Computed values

Task: estimate the r²SCAN+SOC result for Cu2La (space group No. 191).
Answer: N(E) within ~0.2 eV of EF 0.589 states/eV per atom and Fermi velocity averaged over the Fermi surface 5.643 10⁵ m/s

Task: estimate the PET-OMat-S (machine-learned potential) result for B3InP4 (space group No. 115).
Answer: mean atomic volume 14.6 Å³ per atom

In experiments on N3Rb (I4/mcm), the formation enthalpy is -0.42 kJ/mol, or -0.0011 eV/atom (298 K).
Q: What does LDA give for N3Rb (space group No. 123) (remark: doubtful: it includes the strain energy of another functional's geometry)?
A: The ΔHf is -0.36 eV/atom.

Q: What does PBE give for ordered Cs0.25Li0.75F (space group No. 221)?
A: The average high-frequency dielectric constant is 2.138, the directionally averaged long-wavelength refractive index is 1.462 and the ne − no is 0.000.

Q: What does LDA give for ordered Mg0.5Zn0.5Se (space group No. 156)?
A: The C13 is 39.87 GPa, the C33 is 105.1 GPa, the C44 is 16.16 GPa, the Poisson's ratio (Hill) is 0.346, the polycrystalline longitudinal elastic wave velocity vl is 4.444 km s⁻¹ and the transverse acoustic velocity vT in polycrystalline form is 2.158 km s⁻¹.

Measurements on Sc (P63/mmc) find a volume of 25.00 Å³/atom (diffraction).
Q: What does LDA give for hcp Sc (space group P63/mmc)?
A: The mean atomic volume is 22.6 Å³ per atom.

Task: estimate the PET-OMAD-S (machine-learned potential) result for ordered AlSb0.75As0.25 (space group No. 215).
Answer: mean atomic volume 27.5 Å³ per atom

Task: estimate the PBE+D3(BJ) result for rock-salt SrS (space group Fm-3m).
Answer: harmonic average of the effective mass of holes over crystal directions 0.532 m₀

Task: estimate the GW (G0W0 from PBE) result for Al2AsInP2 (space group No. 119) (+3% biaxial strain in the (001) plane).
Answer: calculated Eg (direct) 2.213 eV

Measurements on O2Si (P41212) at ambient pressure find a highest zone-centre phonon of 1196 cm⁻¹ (powder, infrared spectroscopy).
Task: estimate the PBEsol result for α-cristobalite O2Si (at 3 GPa) (remark: without LO-TO splitting).
Answer: ω_max(Γ) 1145 1/cm

Q: What does optB86b-vdW give for AlB2-type ZrB2 (space group P6/mmm) (-1% biaxial strain in the (10-10) plane)?
A: The N(E) within ~0.2 eV of EF is 0.102 states/eV per atom, the strain energy is 3.991 meV atom⁻¹ and the average in-plane normal stress (+ tensile, − compressive) is -6.204 GPa.

Q: What does PBE give for TaHfCN (space group P4/mmm)?
A: The N(E) within ~0.2 eV of EF is 0.314 states/eV per atom and the Fermi velocity averaged over the Fermi surface is 9.117 10⁵ m/s.